Q: What does HSE06+D3(BJ) give for C12H12CrO6 (#146)?
A: The calculated smallest direct gap is 4.421 eV.

Task: estimate the HSE06+D3(BJ) result for C2 N2 S2 Se1 (#62).
Answer: calculated smallest direct gap 3.596 eV and hole mass (harmonic mean over directions) 2.114 m_e

Q: What does HSE06 give for Al3 As6 Ga4 P1 (#160) (with the lattice vectors of In4Al3PAs6)?
A: The calculated smallest direct gap is 0.876 eV.

Q: What does PBEsol give for Al1 In1 P1 Sb1 (#6) (remark: doubtful: the gap is so narrow that the bands may be crossed or inverted)?
A: The calculated smallest direct gap is 0.134 eV.

Q: What does HSE06+D3 give for elemental sulfur (#15) (at 1.5 GPa)?
A: The calculated smallest direct gap is 2.831 eV.

Q: What does mBJ give for C2 Cl4 N3 P1 (#63) (+1% biaxial strain parallel to (001), zero out-of-plane strain)?
A: The calculated smallest direct gap is 4.681 eV.

Task: estimate the HSE06+D3 result for β-tetrathiafulvalene (C6H4S4).
Answer: calculated smallest direct gap 2.782 eV

Task: estimate the CAM-B3LYP result for Li1 S3 Ta1 (#62).
Answer: calculated smallest direct gap 4.118 eV

Task: estimate the AK13 result for CdMg7S6Se2 (P3m1).
Answer: calculated smallest direct gap 4.042 eV

Task: estimate the GW (G₀W₀@HSE06) result for Pb2Mg2SSe3 (P3m1).
Answer: calculated smallest direct gap 2.623 eV

Task: estimate the HISS result for carbon bisulfide (#136) (at 2 GPa).
Answer: calculated smallest direct gap 3.851 eV

Q: What does HSE06 give for Lu2SnTe (I-42d)?
A: The calculated smallest direct gap is 0.815 eV and the hole mass (harmonic mean over directions) is 0.512 m_e.

Q: What does HSE06 give for Cd1 S1 Te2 Zn2 (#21) (biaxially strained by -2% in the (001) plane)?
A: The calculated smallest direct gap is 0.770 eV, the energy relative to the unstrained cell is 5.496 meV/atom and the mean in-plane stress, positive in tension is -1.817 GPa.

Q: What does HSE06+D3(BJ) give for CBr2Se4 (Pna21) (at 0.5 GPa)?
A: The calculated smallest direct gap is 2.287 eV.

Task: estimate the HSE06 result for Br6 Ge2 Sr1 (#12).
Answer: calculated smallest direct gap 3.470 eV, hole mass (harmonic mean over directions) 1.129 m_e and median energy of the optical transitions 6.293 eV

Q: What does r2SCAN give for Cd5MgS5Se (Cm)?
A: The calculated smallest direct gap is 1.742 eV.

Q: What does TASK give for La1 Mg2 O6 Ta1 (#148)?
A: The calculated smallest direct gap is 5.536 eV.

Q: What does N12 give for Al1 Lu2 O6 Sc1 (#12) (under uniaxial strain of +1.5% in the [010] direction)?
A: The calculated smallest direct gap is 3.976 eV.

Task: estimate the HISS result for C6 Cl2 N2 S4 (#14) (at 2 GPa).
Answer: calculated smallest direct gap 1.504 eV

Task: estimate the HSE06+D3(BJ) result for C10H4Br4N2 (#9) (at 6 GPa).
Answer: calculated smallest direct gap 3.881 eV

Task: estimate the DD-r²SCANH result for iodine(V) fluoride (#36) (biaxially strained by +3% in the (001) plane).
Answer: calculated smallest direct gap 9.740 eV

Q: What does evGW0@r²SCAN give for Ag2 S1 Se3 Si1 Zn1 (#8) (biaxially strained by +2.4% in the (001) plane)?
A: The calculated smallest direct gap is 1.817 eV.

Q: What does r²SCAN+D3(BJ) give for S2 Sb2 Se1 (#166)?
A: The calculated smallest direct gap is 0.643 eV.
When S2 Sb2 Se1 (alloy, Pnma) is measured, the band gap is 1.42 eV (film, optical transmission).

Task: estimate the rVV10 result for C14H4Te12 (P21).
Answer: calculated smallest direct gap 0.586 eV

Task: estimate the AM05 result for hexagonal zinc monosulfide (biaxially strained by -3% in the (11-20) plane).
Answer: calculated smallest direct gap 2.376 eV
In experiments on unstrained ZnS (2H, P63mc), the band gap is 3.91 eV (2 K, gap at Gamma).

Q: What does r²SCAN+D3(BJ)-ATM give for C2H2N2O (Pnma) (at 3 GPa)?
A: The calculated smallest direct gap is 4.135 eV.

Q: What does GW (G₀W₀@PBE) give for MgZn3O4 (Cm)?
A: The calculated smallest direct gap is 2.725 eV.
Experimentally, Mg0.25Zn0.75O (alloy, wurtzite, P63mc) has a band gap of 3.8 eV (film, 300 K, optical absorption).

Task: estimate the PBEsol+D3(BJ) result for Al1 Au3 O6 (#12) (+1% strain along [010], no Poisson relaxation).
Answer: calculated smallest direct gap 0.829 eV

Task: estimate the HSE06 result for Hg1 Mg1 Se1 Te1 (#156).
Answer: calculated smallest direct gap 0.555 eV

Task: estimate the rVV10 result for C6H4Br2S (P21/c) (at 0.5 GPa).
Answer: calculated smallest direct gap 2.455 eV

Q: What does HSE06 give for Cd1 Pb1 Sn1 Te3 (#156) (biaxially strained by +2.4% in the (0001) plane)?
A: The calculated smallest direct gap is 0.890 eV.

Q: What does LDA give for Pb10 S1 Se1 Te8 (#12)?
A: The calculated smallest direct gap is 0.374 eV.